Compound	Space group	Case	Method	Mean atomic volume [Å3/atom]	measured
Mg2Cd2S3Se	Pmm2	-	DFT-r2SCAN	25	-
TiWCo3	Cc	-	DFT-r2SCAN	12	-
MnFe2PdNi2	Pmmm	-	PET-OMat-S (machine-learned potential)	12	-
Pt5AgSi	P4/mmm	-	HISS+SOC	15	-
CuAgN2C2O2	P-1	0% unlike-species pairs, P-1 ordering	rev-vdW-DF2	12	-
Hg3Zn2S2Te3	Imm2	-	DFT-r2SCAN	28	-
C3H6N8O	P21/c	at 1 GPa	r2SCAN+D3(BJ)	9	C3H6N8O (P21/c) at ambient pressure: volume 9.62 Å³/atom (116 K, diffraction)
Rb2PdH6	Fm-3m	+1% biaxial strain in the (001) plane	DFT-r2SCAN	17	-
SrSnS2	R-3m	-	DFT-PBEsol	26	-
Sr2TiSnO6	Fm-3m	-	DFT-r2SCAN	13	-
C7H4BrNS	P21	-	r2SCAN+D3(BJ)-ATM	13	-
Zn3Hg2S4Se	I-4m2	-	DFT (LDA)	21	-